DFT results

body-centered cubic Ba; DFT-PBE; cell volume per atom: 64 Å³/atom [observed: volume 62.50 Å³/atom (5 K, diffraction)]
Ba2N (space group R-3m), P = 0.5 GPa; DFT-PBEsol; cell volume per atom: 32 Å³/atom [observed: Ba2N (R-3m) at ambient pressure: volume 35.03 Å³/atom (293 K, diffraction)]
AgAu (space group P3m1); PW91; density of states within about 0.2 eV of the Fermi energy: 0.272 states/eV per atom
SrB6 (space group Pm-3m); PET-OMAD-S (machine-learned potential) (remark: without LO-TO splitting); ω_max(Γ): 1185 cm^-1